PbSnCs2Cl6 (space group P4/mmm), biaxial ε_∥ = +1%, (001) plane / HSE06 / calculated smallest direct gap 1.781 eV
AlSc2As3 (space group P-6m2) / PBE / volume 20.5 Å³/atom
Pd3PtGe2Si2 (space group Pm), shear strain of +1.12% between the [100] and [010] directions / PBEsol / density of states within about 0.2 eV of the Fermi level 0.254 states/eV per atom / energy relative to the unstrained cell 0.493 meV/atom / shear stress 0.923 GPa
NiCoHf2Si2 (space group R3m) / PBEsol / net moment 0.10 μB/atom
Al2BiLaO6 (space group R32) / SevenNet-l3i5 (machine-learned potential) / energy of formation -2.68 eV/atom
I-AuBr, shear strain of +3.6% between the [001] and [100] directions / B3LYP / calculated band gap 3.02 eV
InP, (001) in-plane biaxial strain of +1%, no out-of-plane cell relaxation / MACE-MPA-0 (machine-learned potential) / energy relative to the unstrained cell 2.459 meV/atom / mean in-plane stress, positive in tension 1.445 GPa
alpha-quartz SiO2, biaxial ε_∥ = +2%, (0001) plane / r2SCAN+D3(BJ)-ATM / volume 12.8 Å³/atom; vs observed: unstrained SiO2 (P3221): volume 12.56 Å³/atom (298 K, diffraction)
Ta5NbN3 (space group Cm) / r2SCAN / volume 13.4 Å³/atom
Mg2Zn2STe3 (space group Pm), +1.6% biaxial strain in the (001) plane / PBEsol / volume 28.5 Å³/atom
half-Heusler BiPtY, ε = +1.6% along [001], all other strain components zero / PW91 / lowest optical phonon at the zone centre (negative if imaginary) 102.6 cm⁻¹
VBrCl (space group Cm), [100] axis strained uniaxially by +0.5% / MACE-MPA-0+D3(BJ) (machine-learned potential) (remark: doubtful) / energy relative to the unstrained cell 0.116 meV/atom / uniaxial stress, positive in tension 0.319 GPa